GGA-PBEsol gives tsumoite (bismuth monotelluride) (compare: elements) a volume in PBEsol of 33.63 Å³ per atom and a formation energy in PBEsol of -0.188 eV per atom. As measured, it has a volume of 33.94 Å³/atom (diffraction) and a formation enthalpy of -34 kJ/mol (298 K, EMF of concentration cells).
GGA-PBEsol gives monoclinic Bi3ThO4F5 (space group P2_1/m, monoclinic) (compare: mixture) a volume in PBEsol of 15.14 Å³ per atom and a formation energy in PBEsol of -2.502 eV per atom.